[PBEsol] Ga3PBi2 (space group P3m1): elastic constant C33 = 96.94 GPa, elastic constant C44 = 22.26 GPa, Poisson's ratio from the Hill-averaged bulk and shear moduli = 0.289, polycrystalline P-wave velocity = 3.515 km s⁻¹, speed of sound (shear waves, polycrystal) = 1.914 km s⁻¹, Debye temperature from elastic wave velocities = 210.3 K
[HSE06] Hf2GaO (space group R3m): lowest ω_opt(Γ) (< 0 if imaginary) = 90.26 cm⁻¹
[r2SCAN] In3GaP3As (space group Amm2), +3% biaxial strain in the (001) plane (remark: without LO-TO splitting): highest Γ-point phonon frequency = 324 cm⁻¹
[PBEsol+DMFT] Ti3W3Ge2Si (space group P-62m): maximum long-time d-shell magnetic moment in the paramagnetic phase = 0.099 μB, maximum instantaneous local moment of a d shell = 1.586 μB, quasiparticle mass renormalization = 1.055
[optB88-vdW] Hg4SSeTe2 (space group I-42m), +2.4% uniaxial strain along [110], other dimensions held: strain energy per atom = 3.870 meV/atom, axial stress under uniaxial loading (tensile positive) = 1.593 GPa
[PBEsol] SrSnN2 (space group I-42d) (remark: doubtful: the cell is unstable against strain in DFT): elastic constant C11 = 226.7 GPa, elastic constant C12 = 66.18 GPa, elastic constant C13 = 67.90 GPa, elastic constant C33 = 75.12 GPa, elastic constant C44 = 48.83 GPa
[PBEsol] SrVP2O8 (space group C2/m): volume per atom = 13 Å³ per atom
[optB88-vdW] VGeAs (space group I4mm) (remark: without LO-TO splitting): highest Γ-point phonon frequency = 226 cm⁻¹
[CAM-B3LYP] θ-aluminium oxide (space group C2/m), -1% biaxial strain in the (001) plane: calculated band gap = 10.1 eV [experiment: unstrained Al2O3 (θ, C2/m): band gap = 7.4 eV]
[PBEsol+DMFT] V2Ir3In (space group P4/mmm): maximum long-time d-shell magnetic moment in the paramagnetic phase = 0.358 μB, maximum instantaneous local moment of a d shell = 1.857 μB, quasiparticle mass renormalization = 1.277
[PET-OMAD-S (machine-learned potential)] ZrSiS (space group P4/nmm): B0 = 131 GPa [experiment: bulk modulus = 141 GPa (tetragonal PbFCl-type, high-pressure synchrotron XRD)]
[PET-OMAD-S (machine-learned potential)] LiBiTe2 (space group R-3m) (remark: without LO-TO splitting): highest Γ-point phonon frequency = 212 cm⁻¹
[HSE12s] Sc4Ga3N7 (space group R3m): volume per atom = 10 Å³ per atom
[HSE06] Mg5SSeTe3 (space group R3m): calculated Eg^dir = 2.519 eV
[DD-RSH-CAM] Ca6Se3Te2S (space group C2/m): calculated band gap = 3.3 eV
[PET-MAD-S 1.6 (machine-learned potential)] CaCuMgSi2 (space group I-4m2): polycrystalline shear modulus in the Voigt-Reuss-Hill approximation = 43.06 GPa, E_VRH = 106.2 GPa, elastic constant C11 = 111.5 GPa, elastic constant C12 = 36.01 GPa, elastic constant C13 = 41.77 GPa, elastic constant C33 = 140.7 GPa